First-principles data

With DFT (PBEsol), we obtain for Sn2Cu5Te7 (C2) a shortest distance from Cu to its first shell of neighbours of 2.528 Å and a longest distance from Cu to its first shell of neighbours of 2.541 Å.
Calculations on Sn3Ge3N8 (Imm2, #44) with MACE-MPA-0 (machine-learned potential) yield a shear modulus (Hill average) of 96.48 GPa, a Young's modulus (Hill average) of 247.3 GPa, a Poisson's ratio (Hill average) of 0.282, a Vickers hardness (empirical estimate) of 14.57 GPa, a longitudinal speed of sound in a polycrystal of 6.799 km/s and a transverse speed of sound in a polycrystal of 3.748 km/s.
Experiment gives unstrained CrN (orthorhombic antiferromagnetic, Pnma) an ordered moment of 2.36 μB (for Cr, neutron diffraction). Calculations on CrN (I4/mmm, #139) (-1% biaxial strain parallel to (001)) with DFT (PBEsol) yield a largest spin moment on one atom of 2.079 μB, an energy relative to the unstrained cell of 4.018 meV/atom and a mean in-plane stress, positive in tension of -7.348 GPa.
Calculations on sulvanite-type Cu3TaSe4 (uniaxially strained by +0.8% along [111]) with r2SCAN+D3(BJ) yield a hole mass (harmonic mean over directions) of 0.626 m_e, an energy relative to the unstrained cell of 0.244 meV/atom and a uniaxial stress, positive in tension of 0.442 GPa.
With DFT (PBEsol), we obtain for TiSiC2 (P3m1, #156) a bulk modulus of 191 GPa.
Calculations on Ga2AlP2Sb (I-4m2) (on the lattice of Ga2AlAs2Sb) with PBE+D3 (remark: doubtful: the gap is so narrow that the bands may be crossed or inverted) yield a calculated smallest direct gap of 0.127 eV.
With DFT (PBEsol), we obtain for Y2ScInN4 (P2/m) a formation energy of -1.39 eV/atom.
Calculations on Sb2Se2Te (R-3m) with vdW-DF yield a formation energy of -0.19 eV/atom.